LuCo(BO₃)₂ (R3̄) was studied in r2SCAN, where its r2SCAN electronic dielectric constant equals 4.46.
lead molybdenum sulfide (R3̄) was studied in r2SCAN, where its atomic volume equals 19.2 Å^3/atom. In experiments on it, the volume is 18.63 Å³/atom (diffraction).
Within r2SCAN, TiP-type zirconium monoarsenide is found to have a formation energy from the elements of -1.33 eV per atom.
Within r2SCAN, BaGa₂Te₄ (Cccm) is found to have a calculated min. direct gap of 1.00 eV.
Within r2SCAN, NaAg₂Sb (Cmcm) is found to have a formation energy from the elements of -0.21 eV per atom.
Cu2ZrCl6 (C2/m) was studied in r2SCAN+rVV10, where its atomic volume equals 23.2 Å^3/atom.
CuCd₂I₅ (P2₁/m) was studied in r2SCAN+rVV10, averaged at 300 K, where its avg. m_h* equals 1.43 m₀.
Within r2SCAN, K₄PdH₄Te (C2/m) is found to have a formation energy from the elements of -0.61 eV per atom.
potassium pentavanadate (P31m) was studied in r2SCAN, static, by perturbation theory, where its d_powder(ω = 0) equals 12.22 pm/V and its maximum co-polarised NLO coefficient d in the static limit equals 16.74 pm/V.
Within r2SCAN, averaged at 300 K, TlSe-type TlInS2 (I4/mcm) is found to have an avg. m_h* of 0.65 m₀.
CaGe₃Te₄ (R3m) was studied in r2SCAN+rVV10, where its effective mass of electrons equals 0.26 m₀.
CaRh₂Ge₂ (I4/mmm) was studied in r2SCAN, where its crystallographic density D_x equals 7.27 g/cc, its ΔE vs. competing phases equals -110 meV/atom, its atomisation energy per atom equals 5.01 eV per atom and its density of states at the Fermi level equals 0.27 per eV per atom.
Rb₂Tl₃InCr₆O₂₄ (C2/m) was studied in DD-r2SCANH with spin-orbit coupling, where its calculated energy band gap equals 3.87 eV.
ThUB₂₄ (P4/mmm) was studied in time-dependent r2SCAN, where its position of the main maximum of −Im(1/ε) in TD-DFT equals 23.9 eV.
ZrCuSi (P6₃/mmc) was studied in PBEsol, where its calculated energy band gap equals 0.00 eV.
Within a calculation of effective masses (r2SCAN on HSE06's structure, without spin-orbit coupling), K₂RhInH₆ (Fm3̄m) is found to have an effective hole mass m_h* along the direction of smallest mass of 0.12 m₀, a m_h* along the heaviest direction of 0.12 m₀, a splitting between the top two valence bands at the VBM of 1.74 eV, a minimum interband spacing to the next-higher band over near-edge electron states of 0.00 eV, a minimum VB1–VB2 splitting over states near the VBM of 1.64 eV and a splitting between the spin-up and spin-down conduction band minima of 0.00 eV.
K₂PbH₂S₃ (C2) was studied in r2SCAN, where its net spin moment equals 0.00 Bohr magnetons per atom.
MgBe₂N₂ (P3̄m1) was studied in r2SCAN, where its calculated energy band gap equals 4.75 eV.
Th₂RuZn (Amm2) was studied in r2SCAN, where its crystallographic density D_x equals 11.00 g/cc, its atomisation energy per atom equals 5.29 eV per atom and its density of states at the Fermi level equals 0.741 per eV per atom.
MoZn₇ (Fm3̄m) was studied in r2SCAN, where its net spin moment equals 0.00 Bohr magnetons per atom.
LuWC₂ (R3̄m) was studied in r2SCAN, where its crystallographic density D_x equals 13.43 g/cc, its atomisation energy per atom equals 7.26 eV per atom and its density of states at the Fermi level equals 0.404 per eV per atom.
SnSb₄ (R3̄m) was studied in r2SCAN+rVV10, where its net spin moment equals 0.00 Bohr magnetons per atom.
Within r2SCAN, MgZrN2 (R-3m) is found to have a net spin moment of 0.00 Bohr magnetons per atom.
Within r2SCAN+rVV10, for the best-conducting or the mean polarisation, YSeS (Cmcm) is found to have a lowest plasmon excitation energy (polarization-averaged or polarized along the best-conducting direction) of 2.78 eV.
CaHgOCl₂ (C2/m) was studied in r2SCAN+rVV10, where its ΔE vs. competing phases equals 35 meV/atom.
KBa₂Bi₃O₉ (P3̄m1) was studied in HSE06, where its crystallographic density D_x equals 7.57 g/cc.
HfTi₂B₄ (Immm) was studied in r2SCAN, where its phonon-limited resistivity at 300 K along the most conductive direction (r2SCAN) equals 8.34 μΩ·cm, its ρ_max/ρ_min over crystal directions in r2SCAN equals 2.56, its Ziman resistivity ρ_e-ph at T = 77 K (r²SCAN) equals 0.65 μΩ·cm, its r2SCAN phonon-limited TCR at 300 K equals 0.487 % per K, its electron mean free time in the Drude model at 300 K equals 21.7 fs and its plasma energy ħω_p (r2SCAN) equals 4.12 eV.
Within r2SCAN+rVV10, averaged at 300 K, Ba₂Sn (Pnma) is found to have an avg. m_h* of 0.39 m₀.
Within r2SCAN+rVV10, sodium aluminum bromide (I4₁/a) is found to have a crystallographic density D_x of 3.49 g/cc, a ΔE vs. competing phases of 30 meV/atom and an atomisation energy per atom of 3.24 eV per atom.
Within r2SCAN+rVV10, K₃BaVS₅ (P6₃mc) is found to have a net spin moment of 0.00 Bohr magnetons per atom.
Within r2SCAN+rVV10, BaMg4Pt (Cmcm) is found to have a formation energy from the elements of -0.36 eV per atom.
Within r2SCAN, NaLi₂Cu₂S₃ (R3̄m) is found to have a photon-energy span of the optically clear window above the lowest-lying plasmon mode of 2.31 eV, a spectral bandwidth of optical hyperbolicity of 0.83 eV, a chroma of 10, a L* of 31, an a* (redness/greenness) of -1 and a CIE 1976 colour parameter b* of -10.